When Ga3AlAs3Bi (Amm2) is calculated with GFN1-xTB (tight binding), the lowest zone-center optical phonon frequency (negative if imaginary) is -33.35 1/cm.
We ran PBE0 on InAl<sub>4</sub>Sb<sub>5</sub> (R3m, No. 160) (at 2 GPa) and found that its calculated band gap is 2.16 eV.
We ran SevenNet-l3i5 (machine-learned potential) on ThCr2Si2-type LaCo<sub>2</sub>P<sub>2</sub> (I4/mmm, No. 139) and found that its ΔE<sub>f</sub> is -1.04 eV per atom.
When BaCaF<sub>4</sub> (R-3m, No. 166) is calculated with PBE, the average volume per atom is 17.3 Å3/atom.
We ran PBE+U on Na<sub>4</sub>Co<sub>3</sub>O<sub>6</sub> (Cm, No. 8) and found that its maximum atom-resolved spin moment is 2.670 Bohr magnetons.
When Hg2SSe (R-3m) (on the lattice of Pb2SSe) is calculated with revPBE, the DOS near E<sub>F</sub> (about ±0.2 eV) is 0.581 states/eV per atom and the ⟨v<sub>F</sub>⟩ is 3.714 10⁵ m/s.
We ran PBEsol on Si<sub>3</sub>CGe<sub>2</sub> (Imm2, No. 44) (+4.5% biaxial strain in the (001) plane) and found that its DOS near E<sub>F</sub> (about ±0.2 eV) is 0.084 states/eV per atom, its strain energy is 34.94 meV per atom and its mean in-plane stress (negative in compression) is 7.053 GPa.
When VTiSi2 (Pmmm) (on the lattice of ZrTiSi2) is calculated with PBE, the calculated band gap is 0.00 eV.
When ThTc2Si2 (I4/mmm) (+0.8% biaxial strain in the (001) plane) is calculated with r2SCAN (remark: doubtful: the k-mesh, or the interpolation on it, may be too coarse; without LO-TO splitting), the maximum zone-center phonon frequency (no LO-TO splitting) is 384 1/cm.
When CaCu5-type LaCo<sub>5</sub> (P6/mmm, No. 191) is calculated with PBEsol, the DOS near E<sub>F</sub> (about ±0.2 eV) is 1.573 states/eV per atom, the spin polarization near E<sub>F</sub> is -79.31 % and the maximum atom-resolved spin moment is 1.485 Bohr magnetons. Experiment gives it an ordered moment of 1.76 μB (for Co, 293 K, time-of-flight neutron powder diffraction).
When Sr<sub>2</sub>PbTiO<sub>6</sub> (P4/mmm, No. 123) is calculated with LDA (remark: doubtful), the harmonic average of the effective mass of holes over crystal directions is 0.516 m0.
When Ti<sub>2</sub>Ru<sub>4</sub>AgAl<sub>3</sub> (P4mm, No. 99) is calculated with PET-OMat-S (machine-learned potential), the ΔE<sub>f</sub> is -0.60 eV per atom.
When RuAg (P4/mmm, No. 123) is calculated with PBE, the lowest zone-center optical phonon frequency (negative if imaginary) is 118.2 1/cm.
We ran PBE on PdPb2 (I4/mcm) (at 1.5 GPa) and found that its average volume per atom is 24.5 Å3/atom. Experiment gives PdPb2 (I4/mcm) at ambient pressure a volume of 22.95 Å³/atom (diffraction).
When Hg2AsI (R3m) is calculated with PW91, the DOS near E<sub>F</sub> (about ±0.2 eV) is 0.041 states/eV per atom.
We ran r2SCAN+rVV10 on SbB3N4 (Imm2) and found that its DOS near E<sub>F</sub> (about ±0.2 eV) is 0.193 states/eV per atom.
We ran PBEsol on NbW<sub>3</sub>Si<sub>8</sub> (Cmmm, No. 65) (-1% uniaxial strain along [010]) and found that its longest Si bond length in the first coordination shell is 2.644 Å and its average strain perpendicular to the loading direction is 0.207 %.
We ran SCAN on Fe<sub>2</sub>Pt<sub>3</sub>PdNi<sub>2</sub> (Pmm2, No. 25) (remark: doubtful: it includes the strain energy of another functional's geometry) and found that its ΔE<sub>f</sub> is -0.32 eV per atom.
We ran r2SCAN on Ba<sub>4</sub>BiSb (I4mm, No. 107) (-2% biaxial strain in the (001) plane) and found that its cell parameter a is 5.173 Å, its c lattice constant is 19.32 Å, its density is 5.652 g/cc, its average nearest-neighbor distance is 3.605 Å, its minimum first-shell distance around Sb is 3.581 Å and its longest Sb bond length in the first coordination shell is 3.762 Å.
We ran LDA on Li<sub>2</sub>AgAl (F-43m, No. 216) (on the lattice of Li2AgSn) and found that its DOS near E<sub>F</sub> (about ±0.2 eV) is 0.351 states/eV per atom and its ⟨v<sub>F</sub>⟩ is 9.470 10⁵ m/s.
We ran MACE-MPA-0 (machine-learned potential) on BaAl<sub>2</sub>PbO<sub>6</sub> (P4/mmm, No. 123) and found that its C44 is 63.93 GPa.
When CdZnPt2F12 (P-1) (-1.5% biaxial strain in the (001) plane) is calculated with PBE, the cell parameter a is 5.124 Å, the unit-cell edge length b is 5.509 Å, the c lattice constant is 9.323 Å, the density is 5.915 g/cc, the average nearest-neighbor distance is 1.988 Å and the minimum first-shell distance around Cd is 2.250 Å.
We ran MACE-MPA-0 (machine-learned potential) on Cu<sub>2</sub>InGaO<sub>4</sub> (P-3m1, No. 164) (+2.4% biaxial strain in the (0001) plane, other dimensions held) and found that its strain energy is 11.53 meV per atom and its mean in-plane stress (negative in compression) is 5.582 GPa.
When Sc<sub>2</sub>Ni<sub>2</sub>SnS (R3m, No. 160) (+2% biaxial strain in the (0001) plane) is calculated with PET-OMat-S (machine-learned potential), the strain energy is 8.211 meV per atom and the mean in-plane stress (negative in compression) is 3.552 GPa.
We ran r2SCAN on AlPO4 (I-4) (+2% biaxial strain in the (001) plane) and found that its average volume per atom is 15.9 Å3/atom. Experiment gives unstrained AlPO4 (I-4) a volume of 12.94 Å³/atom (diffraction).
When beta-NiZn (Pm-3m, No. 221) (-3.6% uniaxial strain along [001]) is calculated with PBE (remark: without LO-TO splitting), the maximum zone-center phonon frequency (no LO-TO splitting) is 240 1/cm.
When lead titanate (P4mm, No. 99) (+2.4% biaxial strain in the (100) plane) is calculated with LDA, the static relative permittivity is 275.6. Measurements on unstrained PbTiO3 (tetragonal perovskite, P4mm) find a static permittivity of 200 (298 K).
We ran PET-OMat-S (machine-learned potential) on ζ′-Au<sub>5</sub>Sn (+1.5% biaxial strain in the (0001) plane) and found that its strain energy is 1.944 meV per atom and its mean in-plane stress (negative in compression) is 1.032 GPa.
When AuBe (Pm-3m, No. 221) is calculated with LDA, the ΔE<sub>f</sub> is -0.18 eV per atom.
We ran HSE06@PBE on α-gallium phosphate (P3<sub>1</sub>21, No. 152) (+2.4% biaxial strain in the (0001) plane) and found that its calculated band gap is 6.71 eV. As measured, unstrained GaPO4 (P3121) has a band gap of 7.1 eV.
When cubic tantalum carbide is calculated with PBEsol, the DOS near E<sub>F</sub> (about ±0.2 eV) is 0.310 states/eV per atom, the ⟨v<sub>F</sub>⟩ is 9.762 10⁵ m/s, the modulus of rigidity (Hill average) is 227.1 GPa, the Hill-averaged Young's modulus is 558.8 GPa, the C11 is 771.2 GPa and the C12 is 132.5 GPa. Measurements on it find a shear modulus of 221 GPa, a Young's modulus of 560 GPa, a C11 of 550 GPa (B1, single crystal, neutron data) and a C12 of 150 GPa (B1, single crystal, neutron data).
We ran PBEsol on CdZnSnO4 (Pmma) (+3% uniaxial strain along [001]) and found that its calculated direct band gap is 0.432 eV.